- MnFeP2Se6, sheet: DFT-r2SCAN magnetic moment 0.89 μ_B/atom
- Ge2SiN4 in Imma, +5.4% shear strain between [001] and [100]: DFT-PBEsol total energy per atom referenced to zero strain 21.98 meV per atom, τ_shear 13.76 GPa
- HfZrN2 in Amm2: rSCAN DOS near EF (about ±0.4 eV) 0.236 states/eV per atom
- trigonal CaGaGeH in P3m1, (0001) in-plane biaxial strain of -1%: PET-OMAD-S (machine-learned potential) (remark: without LO-TO splitting) ω_max(Γ) 1173 cm^-1
- rhombohedral MgZn4S5 in R3m, -1.2% axial strain in the [11-20] direction: DFT-PBEsol V/N 19.8 Å3/atom
- trigonal Sc2Ge2Te5 in P-3m1, -2.4% axial strain in the [0001] direction: rev-vdW-DF2 (remark: doubtful) average electron effective mass 0.44 m₀
- rhombohedral SrMgSe2 in R-3m, (0001) in-plane biaxial strain of +1.5%: PET-OMat-S+D3(BJ) (machine-learned potential) V/N 25.1 Å3/atom
- orthorhombic Sr2Hf2SiCl5 in Immm, (010) in-plane biaxial strain of +0.5%: MACE-MPA-0 (machine-learned potential) V/N 24.6 Å3/atom
- orthorhombic SrCo8P5 in Pmmn: DFT-PBE a 3.546 angstrom, unit-cell parameter b 10.51 angstrom, unit-cell edge length c 9.284 angstrom
- AuCu3Sn4 in P2/m, +1.6% biaxial strain in the (001) plane, other dimensions held: SevenNet-0 (machine-learned potential) total energy per atom referenced to zero strain 5.441 meV per atom, average in-plane stress (tensile positive) 2.497 GPa
- AlSb in F-43m, +3% biaxial strain in the (111) plane: DFT-PBEsol a 6.260 angstrom, D_calc 4.033 g/cm3, mean nearest-neighbour distance 2.676 angstrom, minimum first-shell coordination distance d_min of Sb 2.676 angstrom, longest Sb–X distance (X = first-shell neighbor) 2.723 angstrom, lattice strain perpendicular to the (111) planes -1.618 %; vs expt.: unstrained AlSb (F-43m): density = 4.26 g/cm³ (300 K); unstrained AlSb (zincblende, F-43m): a = 6.136 Å (298 K)
- tetragonal Sr2HfMnO6 in P4/mmm: DFT-PBE (remark: not the ground state; doubtful) DOS near EF (about ±0.2 eV) 0.160 states/eV per atom, degree of spin polarisation around EF 61.23 %
- zinc blende SiGe in F-43m, (001) in-plane biaxial strain of -1.5%: DFT-PBE total energy per atom referenced to zero strain 4.652 meV per atom, average in-plane stress (tensile positive) -2.297 GPa
- rhombohedral VNbCSi in R3m: DFT (LDA) DOS near EF (about ±0.2 eV) 0.913 states/eV per atom, Fermi velocity averaged over the Fermi surface 3.447 10⁵ m/s
- rhombohedral Sn4S7Se in R3m, (10-10) in-plane biaxial strain of -1.6%: HSE06@PBE theoretical VBM–CBM gap 1.49 eV
- rhombohedral NaBiS2 in R-3m, +1% axial strain in the [11-20] direction: DFT-PBEsol theoretical minimum direct band gap 1.521 eV; vs expt.: NaBiS2 (alloy, Fm-3m): band gap = 1.4 eV (nanostructure, optical absorption)